Computed values

1. Br4Ge2Se4Si (No. 17): r2SCAN+rVV10 formation energy -0.54 eV per atom
2. Co2O3 (I41/amd): r2SCAN+U formation energy -1.14 eV per atom
3. CuGaPd2 (No. 139): DFT-r2SCAN formation energy -0.49 eV per atom
4. Ba5BiO7 (C2/m): r2SCAN+rVV10 formation energy -2.50 eV per atom
5. Ba39Bi16O16Tc (No. 139): r2SCANh formation energy -1.87 eV per atom
6. CaO8S2Sr (No. 38): r2SCAN+rVV10 formation energy -2.44 eV per atom
7. CoGa2Mg (No. 62): DFT-r2SCAN formation energy -0.22 eV per atom
8. B3BaKO6 (No. 182): DFT-r2SCAN formation energy -2.71 eV per atom
9. gurimite (barium orthovanadate): DFT-r2SCAN formation energy -3.15 eV per atom
10. Rh2Si3Te3 (No. 7): r2SCAN+rVV10 formation energy -0.29 eV per atom
11. delta-Al3Pd2 (No. 164): MS2 formation energy -0.78 eV per atom
12. Ac3C4Ir (No. 12): r2SCAN+rVV10 formation energy -0.32 eV per atom
13. C2Tc3W (No. 187): DFT-r2SCAN formation energy -0.06 eV per atom
14. IrLiO6Te (No. 163): DFT-r2SCAN formation energy -1.12 eV per atom
15. CoNd2NiSi2 (No. 115): r2SCAN+rVV10 formation energy -0.72 eV per atom
16. LaCuGe3 (P2/m): DFT-r2SCAN formation energy -0.50 eV per atom
17. FeNi3Pt2 (Cmmm): DFT-r2SCAN formation energy -0.21 eV per atom
18. SrAs2O6 (P63/mcm): DFT-r2SCAN formation energy -1.93 eV per atom
19. Ga7O28RhTi8 (No. 1): DFT-HSE06 formation energy -2.47 eV per atom
20. vulcanite CuTe (Pmmn): r2SCAN+D4 formation energy -0.06 eV per atom [measured: formation enthalpy -23.6 kJ/mol (powder, 298 K, emf)]
21. Ir16Si9 (No. 225): DFT-PBEsol formation energy -0.54 eV per atom
22. Hf2TaTe2 (I4/mmm): r2SCAN+rVV10 formation energy -0.64 eV per atom
23. Bi2GeO8Te (No. 13): DFT-r2SCAN formation energy -1.38 eV per atom
24. AgAlP2S6 (C2): DFT-r2SCAN formation energy -0.53 eV per atom
25. LiCu2PSe4 (I-4): HSE06+D3 formation energy -0.43 eV per atom
26. Ba7Ca8NiO32 (No. 1): PBE0 formation energy -1.83 eV per atom
27. AsO6Sb3 (No. 2): HSE06+D3 formation energy -1.26 eV per atom
28. V2O5·H2O (No. 1): r2SCAN+D4 formation energy -2.02 eV per atom
29. Ag2O2S (No. 198): DFT-r2SCAN formation energy -0.71 eV per atom
30. Sc3BiAs (P4/nmm): DFT-r2SCAN formation energy -1.00 eV per atom
31. AsCGeMo2 (No. 160): DFT-r2SCAN formation energy 0.17 eV per atom
32. Bi2HgO4 (P21/c): r2SCAN+D4 formation energy -1.01 eV per atom